Calculated properties

Calculations on LiCu2NbS4 [P-42m] with hybrid DFT (HSE06) yield a calculated least direct gap of 2.76 eV.
Calculations on BiSeBr [Pmn2<sub>1</sub>] with hybrid DFT (HSE06) yield a calculated least direct gap of 2.09 eV. In the lab, BiSeBr (Pnma) shows a smallest direct gap of 1.54 eV (film, room-temperature photoluminescence peak).
With hybrid DFT (HSE06), we obtain for BiScMoO<sub>6</sub> [Pca2<sub>1</sub>] a calculated least direct gap of 3.41 eV and a calculated band gap with spin-orbit coupling of 3.31 eV.
With hybrid DFT (HSE06), we obtain for CsCuSe [Cmcm] a calculated least direct gap of 2.82 eV, a density of 4.22 g/cm³ and an energy above competing phases of 53 meV/atom.
Calculations on CsGeIBr<sub>2</sub> [P3<sub>1</sub>] with hybrid DFT (HSE06) yield a calculated least direct gap of 1.56 eV and a calculated band gap with spin-orbit coupling of 1.50 eV.
Calculations on KReO<sub>4</sub> [I4<sub>1</sub>/a] with hybrid DFT (HSE06) yield a calculated least direct gap of 5.65 eV.
With hybrid DFT (HSE06), we obtain for Zn<sub>2</sub>GaSbO<sub>6</sub> [R3] a calculated least direct gap of 3.49 eV, a density of 6.66 g/cm³ and an energy above competing phases of 48 meV/atom.
Calculations on Mg<sub>2</sub>In<sub>2</sub>S<sub>5</sub> [P-3m1] with hybrid DFT (HSE06) yield a calculated least direct gap of 2.09 eV.
With hybrid DFT (HSE06), we obtain for 2H-LiTaS<sub>2</sub> a calculated least direct gap of 2.13 eV.
Calculations on TlAlO<sub>2</sub> [R32] with hybrid DFT (HSE06) yield a calculated least direct gap of 3.76 eV.
With hybrid DFT (HSE06), we obtain for ordered W<sub>0.75</sub>Mo<sub>0.25</sub>Te<sub>2</sub> [P-6m2] a calculated least direct gap of 1.22 eV.
With hybrid DFT (HSE06), we obtain for KTl2BiCl6 [R-3] a calculated least direct gap of 4.93 eV.
Calculations on PdS [P4<sub>2</sub>/mmc] with hybrid DFT (HSE06) yield a calculated least direct gap of 1.06 eV. When PdS (P42/m) is measured, the band gap is 1.6 eV (approximate, n-type).
Calculations on Ca<sub>4</sub>SiO<sub>6</sub> [R-3c] with DFT (r2SCAN) yield a calculated least direct gap of 4.94 eV.
Calculations on BaZnF4 [I41/a] with hybrid DFT (HSE06) yield a calculated least direct gap of 7.54 eV.
Calculations on Rb<sub>2</sub>ZnTiSe<sub>4</sub> [C2] with DFT (r2SCAN) yield a calculated least direct gap of 2.19 eV.